{"formula": "Cs8I3Br4", "sg": "C2/m, #12", "xc": "r2SCAN+rVV10", "formation energy [eV atom⁻¹]": -1.76}
{"formula": "C31H24N9O", "sg": "P1, #1", "xc": "r2SCAN+rVV10", "formation energy [eV atom⁻¹]": 0.10}
{"formula": "α-NaVO3", "experiment": "formation enthalpy -1148 kJ/mol (298 K, Barin's thermochemical tables)", "xc": "r2SCAN0", "formation energy [eV atom⁻¹]": -2.50}
{"formula": "B2 ErAu", "xc": "HSE06, corrected for spin-orbit coupling", "formation energy [eV atom⁻¹]": -0.90}
{"formula": "skutterudite CoSb3", "experiment": "formation enthalpy -66 kJ/mol (298 K, thermochemical tables)", "xc": "vdW-DF2", "formation energy [eV atom⁻¹]": -0.01}
{"formula": "Ti2AlN", "sg": "P63/mmc", "xc": "r2SCAN0", "formation energy [eV atom⁻¹]": -1.29}
{"formula": "HoVO3", "sg": "P21/c", "xc": "r2SCAN+U", "formation energy [eV atom⁻¹]": -3.32}
{"formula": "Ba5TaN4F2", "sg": "Amm2", "xc": "r2SCAN", "formation energy [eV atom⁻¹]": -1.80}